Calculated properties

Zr5TaN6 (No. 6), substitutional S impurity at the N site (next to 1 Ta and 5 Zr), 1/12 substitution
functional: OFR2
density of states within about 0.4 eV of the Fermi level: 0.354 states/eV per atom

VRh (No. 10)
functional: GGA-PBEsol
calculated band gap: 0.0 eV

CuPS (Pnma), (010) surface, 3.5 Å film
functional: r2SCAN+rVV10
ionization potential: 5.3 eV

Fe2C (diiron carbide), (010) film, around 10 angstroms thick, outermost iron swapped out for chromium
functional: PBEsol+DMFT
calculated band gap: 0.0 eV

ordered PtS0.75Se1.25 (No. 8), sheet, 2-layer
functional: optB88-vdW
remark: doubtful
ionization potential: 5.0 eV

Ti6Ta2Mo (No. 147), (11-20) facet, 11.8 Å slab
functional: r²SCAN
work function: 3.5 eV

Mg3Y3CuSi2 (No. 189)
functional: OFR2
density of states within about 0.4 eV of the Fermi level: 0.366 states/eV per atom

Cs2AuBr7 (I4/mmm), neutral Au interstitial, 30-atom cell, from the pure elements
functional: r2SCAN+rVV10
remark: doubtful: the cell, or its vacuum, may be too small for this result
formation energy: 1.3 eV

Ba2CdSb2 (No. 36)
functional: LDA
calculated smallest direct gap: 0.358 eV

PuSi (plutonium monosilicide) (No. 62), (001) facet, 5.6 Å slab
functional: GGA-PBEsol
work function: 3.4 eV

Ga4Al3N7 (No. 8)
functional: GGA-PBEsol
shear modulus (Hill average): 110.5 GPa
Young's modulus (Hill average): 278.6 GPa
Poisson's ratio (Hill average): 0.260
Vickers hardness (empirical estimate): 16.69 GPa

In2AlNP2 (Imm2), (010) surface, 9.8 Å film
functional: LDA
remark: doubtful: it includes the strain energy of another functional's geometry
surface energy: 0.9 J/m²

monoclinic Cu2SiS3, substitutional Bi impurity at the Si site, 1/6 substitution
functional: HSE
calculated widest gap near the Fermi level: 2.168 eV
calculated gap between filled and empty levels: 0.000 eV
lab value: undoped Cu2SiS3 (Cc): band gap 2.56 eV (powder)

MgTiAuAg (No. 216), (110) facet, 6.8 Å slab
functional: MACE-MPA-0 (machine-learned potential)
surface energy: 1.1 J/m²

Mo2Rh2Pt5 (No. 12), (100) facet, 16.5 Å slab
functional: optB88-vdW
calculated band gap: 0.0 eV

In2Ga6As5Sb3 (No. 156), substitutional S impurity at the As site (site 3 of 5), 1/15 substitution
functional: HSE
remark: doubtful
net spin moment of the cell: 0.500 μB
largest spin moment on one atom: 0.051 μB

Yb2O2S (ytterbium oxysulfide) (No. 164)
functional: MACE-MPA-0 (machine-learned potential)
remark: doubtful: it relaxed to a cell whose proportions differ from the given one's by over 8%
volume: 18 Å³ per atom

Ti2Sn3SSe9 (No. 8), sheet, 2-layer
functional: HSE03
calculated band gap: 0.0 eV

Hf5SnSb2 (No. 140), (101) facet, 7.5 Å slab
functional: GGA-PBEsol
work function: 3.9 eV

Mg6Sb2N (No. 225)
functional: LDA
calculated band gap: 0.0 eV

TiNb7 (No. 139), (100) facet, 4.6 Å slab
functional: r²SCAN
work function: 4.4 eV

Zr3Rh2PdIn3 (No. 189)
functional: MS-PBEl
density of states within about 0.4 eV of the Fermi level: 0.495 states/eV per atom

Co2ZnAl3 (No. 123), (110) facet, 4.0 Å slab
functional: HSE
work function: 4.5 eV

Sc4P3Te (No. 194)
functional: HSE
density of states within about 0.4 eV of the Fermi level: 0.208 states/eV per atom

Ba2LaAg6 (No. 191), (10-10) facet, 21.6 Å slab
functional: HSE12s
remark: doubtful: it includes the strain energy of another functional's geometry
surface energy: 0.6 J/m²

V2Ir3Al (No. 123), substitutional Ga impurity at the Al site, 1/4 substitution
functional: r²SCAN
substitution energy: 1.0 eV

MnAu7 (No. 139), neutral antisite Mn on the Au sublattice (site 2 of 3), simulation box of 32 atoms
functional: GGA-PBEsol
density of states within about 0.4 eV of the Fermi level: 0.412 states/eV per atom
spin polarisation near the Fermi level: -0.55 %
net spin moment of the cell: 3.77 μB
largest spin moment on one atom: 4.240 μB

Ir2CoPt (No. 160), (11-20) facet, 6.7 Å slab
functional: MACE-MPA-0 (machine-learned potential)
surface energy: 2.5 J/m²

Sc3Rh2In4 (No. 174)
functional: r²SCAN
lattice constant a: 7.779 Å
lattice constant c: 3.436 Å

W2Cr2CN3 (P-6m2)
functional: r2SCAN+rVV10
density of states within about 0.4 eV of the Fermi level: 0.549 states/eV per atom

GaAl4P4As (Cm), (010) surface, 7.8 Å film
functional: TM
remark: doubtful: it includes the strain energy of another functional's geometry
surface energy: 0.9 J/m²

Ga2Te3 (gallium(III) telluride) (No. 109), substitutional P impurity at the Te site (2-fold site), 1/18 substitution
functional: SOGGA
remark: doubtful: the moment doesn't fit the electron count, so bands are partly filled on this k-mesh
net spin moment of the cell: 0.769 μB
largest spin moment on one atom: 0.251 μB